Simulation summary

| Compound | Space group | System | observed | Theory | Remark | Result |
|---|---|---|---|---|---|---|
| Li2O | Fm-3m, No. 225 | (111) in-plane biaxial strain of -0.8% | unstrained Li2O (Fm-3m): static permittivity 6 (at 7-15 GHz, before irradiation, microwave cavity perturbation) | DFT (PBEsol) | - | static permittivity 7 |
| hcp Ta | P63/mmc, No. 194 | - | Ta (P-421m): volume 18.44 Å³/atom (295 K, diffraction) | DFT (PBE) | - | volume 19 Å³/atom |
| MgY2NiCd | Cmmm | - | - | PET-OMat-S (machine-learned potential) | - | bulk modulus 56 GPa |
| Pb6Se5Te | P3m1, No. 156 | - | - | SevenNet-0 (machine-learned potential) | - | bulk modulus 27 GPa |
| LiZnH2 | P4/mmm, No. 123 | - | - | DFT (r2SCAN) | - | energy of formation 0.0 eV/atom |
| Mn5NiSnGe | Amm2, No. 38 | - | - | MACE-MPA-0 (machine-learned potential) | - | energy of formation 0.0 eV/atom |
| ScAlO3 | R3c, No. 161 | (0001) in-plane biaxial strain of +0.8% | unstrained ScAlO3 (Pnma): volume 9.30 Å³/atom (diffraction) | PET-MAD-S 1.6 (machine-learned potential) | - | volume 10 Å³/atom |
| In5PS4Cl2 | Amm2, No. 38 | - | - | LAK | - | mean electron mass 0.93 m_e |
| Cu2ZnHfS4 | I-4, No. 82 | - | - | PET-OMAD-S (machine-learned potential) | - | elastic constant C44 26.80 GPa; Poisson's ratio (Hill average) 0.391; longitudinal speed of sound in a polycrystal 4.490 km/s; transverse speed of sound in a polycrystal 1.903 km/s; elastic Debye temperature 239.2 K |
| ordered PtSn0.5Si0.5 | Pmn21, No. 31 | (001) in-plane biaxial strain of -2% | - | DFT (r2SCAN) | - | longest distance from Pt to its first shell of neighbours 2.992 Å; strain normal to the (001) plane 2.019 % |
| SnBi2Te4 | I-4m2, No. 119 | external pressure of 1 GPa | SnBi2Te4 (trigonal, R-3m) at ambient pressure: density 7.49 g/cm³ (calculated from lattice parameters) | DFT (PBE) | - | lattice constant a 6.273 Å; lattice constant c 12.44 Å; density 7.102 g/cm³; mean distance to the nearest neighbour 3.120 Å; shortest distance from Bi to its first shell of neighbours 3.115 Å; longest distance from Bi to its first shell of neighbours 3.150 Å |
| ordered ZrS1.5Se0.5 | P3m1, No. 156 | - | - | PBE+SOC | doubtful: the gap is so narrow that the bands may be inverted | mean electron mass 0.55 m_e |
| Fe4CoNi | Amm2, No. 38 | shear strain of +2.25% between the [010] and [100] directions | - | MACE-MPA-0 (machine-learned potential) | - | energy relative to the unstrained cell 2.414 meV/atom; shear stress 2.925 GPa |
| GeHfO4 | P21/m, No. 11 | -1.5% strain applied along the [100] axis | - | SevenNet-l3i5 (machine-learned potential) | doubtful | energy relative to the unstrained cell 0.896 meV/atom; uniaxial stress, positive in tension -0.932 GPa |
| ordered CuCl0.75Br0.25 | P3m1, No. 156 | -1.2% strain applied along the [1-100] axis | - | DFT (PBEsol) | doubtful | mean transverse strain 0.507 % |
| CdNdPd | P-62m, No. 189 | - | - | DFT (r2SCAN) | - | calculated band gap 0.0 eV |
| Ni3Cu3Sn2 | Amm2, No. 38 | ε_biax = +1.5% in the (001) plane, all other strains zero | - | DFT (PBEsol) | - | calculated band gap 0.0 eV |
| InF3 | R-3c | at 10 GPa | - | AM05 | without LO-TO splitting | top optical phonon 564 cm-1 |
| TiNb2TaSi4 | Pmm2, No. 25 | - | - | DFT (PBE) | - | volume 16 Å³/atom |
| Cd2Hg2S3Se | Cm, No. 8 | - | - | DFT (PBEsol) | - | volume 26 Å³/atom |
| MgGePb2N4 | Ama2 | - | - | DFT-LDA | - | density of states within about 0.4 eV of the Fermi level 0.271 states/eV per atom |
| zincblende InSb | - | (001) in-plane biaxial strain of +3% | - | PET-OMat-S (machine-learned potential) | - | lowest optical phonon at the zone centre (negative if imaginary) 154.6 cm⁻¹ |
| trigonal Se | P3221 | - | volume 26.10 Å³/atom (diffraction) | PET-OMAD-S+D3(BJ) (machine-learned potential) | doubtful: it relaxed to a cell whose proportions differ from the given one's by over 8% | volume 22 Å³/atom |
| Ga4Al2P5As | Cm, No. 8 | (001) in-plane biaxial strain of +1% | - | HSE06@PBE | - | calculated band gap 2.0 eV |